Computed values

We ran DFT-PBEsol on orthorhombic Ba<sub>2</sub>Cu<sub>3</sub>S<sub>5</sub> in #65 (remark: without LO-TO splitting) and found that its top optical phonon is 358 cm⁻¹.
We ran DFT (r2SCAN) on monoclinic Cd<sub>2</sub>MgHg<sub>2</sub>ZnS<sub>6</sub> in #8 (-1% isotropic strain within the (001) plane) (remark: without LO-TO splitting) and found that its top optical phonon is 362 cm⁻¹.
We ran DFT (r2SCAN) on orthorhombic BaSr<sub>5</sub>Si<sub>2</sub>O<sub>10</sub> in #42 (-3.6% isotropic strain within the (001) plane) (remark: without LO-TO splitting) and found that its top optical phonon is 960 cm⁻¹.
We ran SevenNet-l3i5 (machine-learned potential) on trigonal YGa<sub>4</sub>BN<sub>6</sub> in #156 (remark: without LO-TO splitting) and found that its top optical phonon is 1087 cm⁻¹.
When orthorhombic lithium metastannate in #65 (+1.2% [100] uniaxial strain) is calculated with rigid-ion Morse (force field) (remark: without LO-TO splitting), the top optical phonon is 749 cm⁻¹.
We ran MACE-MPA-0 (machine-learned potential) on trigonal diindium selenide in #164 (-1.5% isotropic strain within the (11-20) plane) (remark: without LO-TO splitting) and found that its top optical phonon is 103 cm⁻¹.
When rhombohedral Ga<sub>3</sub>AlAs<sub>3</sub>Bi in #160 is calculated with PET-MAD-S 1.6 (machine-learned potential) (remark: without LO-TO splitting), the top optical phonon is 332 cm⁻¹.
When tetragonal SrCa<sub>2</sub>LaNi in #123 (-2.25% isotropic strain within the (100) plane) is calculated with DFT (r2SCAN) (remark: without LO-TO splitting), the top optical phonon is 205 cm⁻¹.
We ran PET-MAD-S 1.6 (machine-learned potential) on AgInSTe in I212121 (remark: without LO-TO splitting) and found that its top optical phonon is 287 cm⁻¹.
When tetragonal V<sub>8</sub>Au in #139 (biaxially strained by +2% in the (001) plane, cell otherwise fixed) is calculated with DFT (r2SCAN) (remark: without LO-TO splitting), the top optical phonon is 323 cm⁻¹.
We ran PET-MAD-S 1.6 (machine-learned potential) on Au2HgGeTe4 in I-42m (-1% uniaxial strain along [100]) (remark: without LO-TO splitting) and found that its top optical phonon is 202 cm⁻¹.
We ran CHGNet 0.3.0 (machine-learned potential) on antiperovskite Ca3SnO in Pm-3m (-1.5% uniaxial strain along [111]) (remark: without LO-TO splitting) and found that its top optical phonon is 165 cm⁻¹.
We ran HSEsol on W2Re in Cmmm (remark: without LO-TO splitting) and found that its top optical phonon is 216 cm⁻¹.
When rhombohedral rubidium hexachlorozirconate in #148 (+3.6% isotropic strain within the (11-20) plane) is calculated with HSE06+D3(BJ) (remark: without LO-TO splitting), the top optical phonon is 333 cm⁻¹.
We ran DFT (r2SCAN) on MgSc2O4 in Cmcm (remark: without LO-TO splitting) and found that its top optical phonon is 678 cm⁻¹.
When tetragonal VAu<sub>2</sub> in #139 is calculated with DFT (r2SCAN) (remark: not the ground state; without LO-TO splitting), the top optical phonon is 206 cm⁻¹.
When trigonal InAl<sub>3</sub>P<sub>3</sub>Bi in #156 (1.5 GPa) is calculated with hybrid DFT (HSE06) (remark: without LO-TO splitting), the top optical phonon is 461 cm⁻¹.
When rhombohedral ordered GaSe<sub>0.5</sub>S<sub>0.5</sub> in #160 (-1% [1-100] uniaxial strain) is calculated with r²SCAN+D3(BJ) (remark: without LO-TO splitting), the top optical phonon is 352 cm⁻¹. As measured, unstrained GaSe0.5S0.5 (alloy, layered hexagonal, P63/mmc) has a highest zone-centre phonon of 340 cm⁻¹ (Raman spectroscopy).
When tetragonal ZnIn<sub>2</sub>ZrN<sub>4</sub> in #82 is calculated with DFT-PBEsol (remark: without LO-TO splitting), the top optical phonon is 676 cm⁻¹.
When BeZn3Se2STe in Cm is calculated with DFT-PBEsol (remark: without LO-TO splitting), the top optical phonon is 480 cm⁻¹.
When rhombohedral aluminium nitride in #160 is calculated with DFT (r2SCAN) (remark: without LO-TO splitting), the top optical phonon is 873 cm⁻¹. Experimentally, AlN (F-43m) has a highest zone-centre phonon of 646 cm⁻¹ (film, infrared spectroscopic ellipsometry).
We ran PET-OMat-S (machine-learned potential) on Ti2NbSi2 in P4/mbm (+3% uniaxial strain along [110], other dimensions held) (remark: without LO-TO splitting) and found that its top optical phonon is 441 cm⁻¹.
When K3Ta2PO9 in P-3m1 is calculated with r²SCAN+D3(BJ)-ATM (remark: without LO-TO splitting), the top optical phonon is 922 cm⁻¹.
We ran DFT-PBEsol on Li2TlI3 in P-4m2 (at 4 GPa) (remark: without LO-TO splitting) and found that its top optical phonon is 434 cm⁻¹.